First-principles data

- IrSi [P4/nmm]: MS1 enthalpy of formation -0.31 eV/atom [measured: IrSi (Pnma): formation enthalpy = -129 kJ/mol]
- Mg$_2$BaS$_3$ [P-3m1]: DFT (r2SCAN) cell volume per atom 22.0 Å³ per atom
- PtBaSO$_6$ [P312]: DD-r²SCANH calculated E$_{gap}$ 4.67 eV
- BeHg$_2$CdS$_4$ [Cm]: r²SCAN+rVV10 directionally averaged hole effective mass (harmonic mean) 0.301 mₑ
- In$_2$Y$_2$Se$_3$S$_3$ [P1]: DFT-LDA (remark: doubtful: it includes the strain energy of another functional's geometry) enthalpy of formation -1.25 eV/atom
- Ga$_3$Ge [Fm-3m]: DFT (r2SCAN) calculated E$_{gap}$ 0.00 eV
- MgLuNO [P4/mmm], +1% equibiaxial strain in (110): r²SCAN50 calculated E$_{gap}$ 5.03 eV
- ordered In$_{0.8}$Al$_{0.2}$As [I-4m2]: DFT (r2SCAN) cell volume per atom 27.3 Å³ per atom
- TaWVO$_6$ [P4$_2$nm]: PBEsol+DMFT (remark: not the ground state) maximum PM-phase persistent d-shell moment 2.741 Bohr magnetons, largest instantaneous d-electron local moment 2.908 Bohr magnetons
- M-TaYO$_4$ [C2/c], under uniaxial strain of +2% in the [100] direction: PET-OMAD-S (machine-learned potential) frequency of the lowest Γ-point optical mode (negative values denote imaginary frequencies) 105.8 1/cm
- HfTi2Fe3Al6 [Imm2], on the lattice of HfTi2Ru3Al6: DFT (r2SCAN) calculated smallest direct gap 0.623 eV
- GaHI [Immm]: hybrid DFT (HSE06) calculated smallest direct gap 2.612 eV
- TiNb$_2$SiC$_4$ [P3m1], shear strain of +3% between the [1-100] and [0001] directions: LAK N(E) within ~0.2 eV of E$_F$ 0.425 states/eV per atom
- V$_2$CaO$_6$ [C2/m], under uniaxial strain of -1% in the [001] direction: DFT (r2SCAN) ε(0) 11.4 [measured: unstrained V2CaO6 (C2/m): static permittivity = 10.2 (powder, microwave dielectric measurement)]
- ordered SnSe$_{1.25}$S$_{0.75}$ [Cm]: WC (remark: doubtful: it includes the strain energy of another functional's geometry) SnS$_2$–SnSe$_2$ mixing energy (Fd-3m endmembers as reference) 3.412 meV atom⁻¹
- GaInPAs [Pmm2], under uniaxial strain of -1.2% in the [001] direction: DFT (r2SCAN) a 4.079 Å, lattice parameter b 4.106 Å, c 5.747 Å, D$_{calc}$ 5.010 g/cm³, mean nearest-neighbour (NN) spacing 2.455 Å, distance from gallium to the closest atom in its first coordination shell 2.407 Å
- AuPS2 [Cm], +0.8% uniaxial strain along [001]: HSE06+D3 cell volume per atom 22.1 Å³ per atom
- orthorhombic PtSi [Pnma], under uniaxial strain of -2% in the [001] direction: hybrid DFT (HSE06) cell volume per atom 14.8 Å³ per atom [measured: unstrained PtSi (Pnma): volume = 14.95 Å³/atom (diffraction)]
- TiNb3C2N2 [I4/mmm]: DFT (r2SCAN) cell volume per atom 10.7 Å³ per atom
- Al$_6$CuLa [P4/mmm]: LAK cell volume per atom 19.5 Å³ per atom
- Mg3Ag2Zn [Cmmm]: hybrid DFT (HSE06) calculated E$_{gap}$ 0.00 eV
- La$_4$C$_3$ [I-43d]: SevenNet-l3i5 (machine-learned potential) cell volume per atom 20.7 Å³ per atom
- rhombohedral InSe: PBEsol+D3 frequency of the lowest Γ-point optical mode (negative values denote imaginary frequencies) 38.50 1/cm
- Cd3AsClI2 [Pm]: hybrid DFT (HSE06) D$_{calc}$ 4.591 g/cm³, mean nearest-neighbour (NN) spacing 2.669 Å, a 7.406 Å, lattice parameter b 4.521 Å, c 7.577 Å, lattice parameter β (conventional cell) 91.03 degrees